Computed values

We ran PET-OMat-S (machine-learned potential) on monoclinic Si<sub>8</sub>GeCSn<sub>6</sub> (Cm, #8) (+1.6% uniaxial strain along [001]) and found that its mean atomic volume is 24.4 Å^3/atom. We ran PBE+D3(BJ) on monoclinic VBiSe<sub>4</sub> (Cm, #8) (at 0.5 GPa) and found that its net magnetic moment μ is 0.04 Bohr magnetons per atom. When tetragonal Al<sub>2</sub>CoNb (P4/mmm, #123) (no spin) is calculated with DFT (PBE), the electronic density of states near the Fermi level (within about 0.4 eV) is 0.804 states/eV per atom. In experiments on NiCrAs (P-62m), the ordered moment is 1.25 μB (powder, for Cr, neutron diffraction). When hexagonal NiCrAs (P-62m, #189) is calculated with DFT (PBE), the electronic density of states near the Fermi level (within about 0.2 eV) is 0.531 states/eV per atom, the degree of spin polarisation around E<sub>F</sub> is 49.87 % and the largest atomic spin magnetic moment is 2.585 Bohr magnetons. As measured, MoWSe4 (alloy, P63/mmc) has a smallest direct gap of 1.56 eV (optical absorption at room temperature). When hexagonal MoWSe<sub>4</sub> (P-6m2, #187) is calculated with GW (G0W0 from PBE) (remark: doubtful), the calculated lowest direct band-gap energy E<sub>dir</sub> is 1.780 eV. We ran rev-vdW-DF2 on Sc2InBN4 (P2/m) and found that its harmonic mean of the directional hole effective masses is 0.648 m_e. Experimentally, unstrained Sr2CuTeO6 (I4/m) has a volume of 12.49 Å³/atom (diffraction). We ran r2SCAN meta-GGA on double perovskite strontium copper tellurate (+2.4% biaxial strain in the (001) plane) and found that its mean atomic volume is 12.8 Å^3/atom. When trigonal MgGe<sub>2</sub>SnO<sub>5</sub> (P3m1, #156) is calculated with r²SCAN+rVV10 (remark: doubtful: it includes the strain energy of another functional's geometry), the formation enthalpy is -1.53 eV/atom. When Li2CO3 (C2/c) is measured, the formation enthalpy is -1215.9 kJ/mol (298 K). We ran r2SCAN meta-GGA on Li2CO3 (C2/m) (remark: doubtful: it includes the strain energy of another functional's geometry) and found that its formation enthalpy is -1.96 eV/atom. When Ag5PdSn2 (Pmm2) is calculated with DFT (PBEsol), the electronic density of states near the Fermi level (within about 0.2 eV) is 0.288 states/eV per atom. When tetragonal Sc<sub>2</sub>O<sub>2</sub>Te (I4/mmm, #139) is calculated with SevenNet-l3i5 (machine-learned potential), the formation enthalpy is -2.74 eV/atom. When InGa2AlO6 (R3) (+0.5% uniaxial strain along [1-100]) is calculated with SCAN (remark: doubtful), the harmonic mean of the directional hole effective masses is 2.674 m_e. When orthorhombic CuNi (Pmmn, #59) is calculated with DFT (PBE), the net magnetic moment μ is 0.14 Bohr magnetons per atom. We ran revTPSS on tetragonal TaSbSe<sub>5</sub> (I4mm, #107) and found that its electronic density of states near the Fermi level (within about 0.2 eV) is 0.429 states/eV per atom. We ran MACE-MPA-0 (machine-learned potential) on Ti2W2NiCu3 (I4mm) and found that its minimum optical phonon frequency ω<sub>min</sub> at the Γ point (imaginary modes negative) is -25.69 cm^-1. We ran AM05 on orthorhombic TaTiSi<sub>4</sub> (F222, #22) (+3% uniaxial strain along [100]) and found that its electronic density of states near the Fermi level (within about 0.2 eV) is 0.252 states/eV per atom. Experiment gives GeO2 (P42/mnm) a volume of 9.23 Å³/atom (diffraction). We ran DFT (PBE) on β-quartz germania and found that its mean atomic volume is 16.9 Å^3/atom. We ran DFT (PBEsol) on orthorhombic Ir<sub>2</sub>RuW (Pmm2, #25) (+2% uniaxial strain along [001], other dimensions held) and found that its ⟨d<sub>NN</sub>⟩ is 2.692 Å, its d<sub>min</sub>(Ir–first shell) is 2.677 Å and its first-shell Ir bond distance (max.) is 2.858 Å. When cubic Co<sub>3</sub>Mn<sub>4</sub>YO<sub>12</sub> (Im-3, #204) is calculated with r2SCAN meta-GGA, the net magnetic moment μ is 0.93 Bohr magnetons per atom. We ran r2SCAN meta-GGA on orthorhombic Ta<sub>2</sub>CSi (Pmc2<sub>1</sub>, #26) and found that its D<sub>calc</sub> is 11.90 g cm⁻³, its ⟨d<sub>NN</sub>⟩ is 2.225 Å, its length of lattice vector a is 3.154 Å, its lattice parameter b is 5.661 Å, its c-axis lattice parameter is 6.284 Å and its average distance from the Ta site to its first coordination shell is 2.709 Å. We ran DFT-LDA on tetragonal SnZrS<sub>4</sub> (P-4m2, #115) (remark: doubtful: it includes the strain energy of another functional's geometry) and found that its formation enthalpy is -0.92 eV/atom. Measurements on AgCl (Fm-3m) find a Poisson's ratio of 0.41 (cerargyrite), a longitudinal speed of sound of 3.114 km/s (rock salt, 295 K, Hill average of single-crystal elastic constants, ultrasonic pulse), a transverse speed of sound of 1.206 km/s (rock salt, 300 K, Hill average of single-crystal constants, ultrasonic pulse) and a Debye temperature of 180 K. When rocksalt silver chloride is calculated with DFT (PBE), the Poisson's ratio (Voigt–Reuss–Hill average) is 0.423, the longitudinal sound velocity v<sub>l</sub> (polycrystalline) is 3.080 km s⁻¹, the transverse acoustic velocity v<sub>T</sub> in polycrystalline form is 1.127 km s⁻¹ and the θ<sub>D</sub> from elastic constants is 135.9 K. When Pb4SSeTe2 (Fmmm) is calculated with PET-OMat-S (machine-learned potential), the formation enthalpy is -0.47 eV/atom. Experimentally, ZnO (P63mc) has a band gap of 3.3 eV (298 K). When zinc oxide is calculated with GW (G0W0 from PBE), the calculated lowest direct band-gap energy E<sub>dir</sub> is 1.867 eV. When trigonal Zn<sub>6</sub>SSe<sub>3</sub>Te<sub>2</sub> (P3m1, #156) is calculated with DFT (PBEsol), the harmonic mean of the directional hole effective masses is 0.236 m_e. When tetragonal AgNaSe (P4/nmm, #129) is calculated with MACE-MPA-0 (machine-learned potential), the mean atomic volume is 22.3 Å^3/atom. We ran PBE+U on orthorhombic SnNiCoO<sub>4</sub> (Imma, #74) and found that its formation enthalpy is -1.65 eV/atom. We ran HSE06@PBE on HfGeSi2O8 (Pmmm) (at 20 GPa) and found that its calculated lowest direct band-gap energy E<sub>dir</sub> is 3.897 eV. When orthorhombic Ni<sub>5</sub>CoIrMn (Pmmm, #47) is calculated with r2SCAN meta-GGA, the electronic density of states near the Fermi level (within about 0.2 eV) is 0.648 states/eV per atom, the degree of spin polarisation around E<sub>F</sub> is -45.03 % and the largest atomic spin magnetic moment is 3.661 Bohr magnetons. We ran rVV10 on hexagonal BaLuPI<sub>2</sub> (P-6m2, #187) (at 6 GPa) and found that its length of lattice vector a is 4.332 Å, its c-axis lattice parameter is 11.16 Å, its D<sub>calc</sub> is 5.465 g cm⁻³ and its ⟨d<sub>NN</sub>⟩ is 2.997 Å. We ran PW91 on a two-dimensional (2D) nanosheet of Hf<sub>3</sub>S<sub>2</sub>Te<sub>3</sub>Se and found that its WF is 4.86 eV. We ran DFT (PBE) on orthorhombic Cu<sub>2</sub>CsI<sub>3</sub> (Cmcm, #63) (remark: without LO-TO splitting) and found that its highest-frequency Γ mode without LO–TO splitting is 144 cm^-1.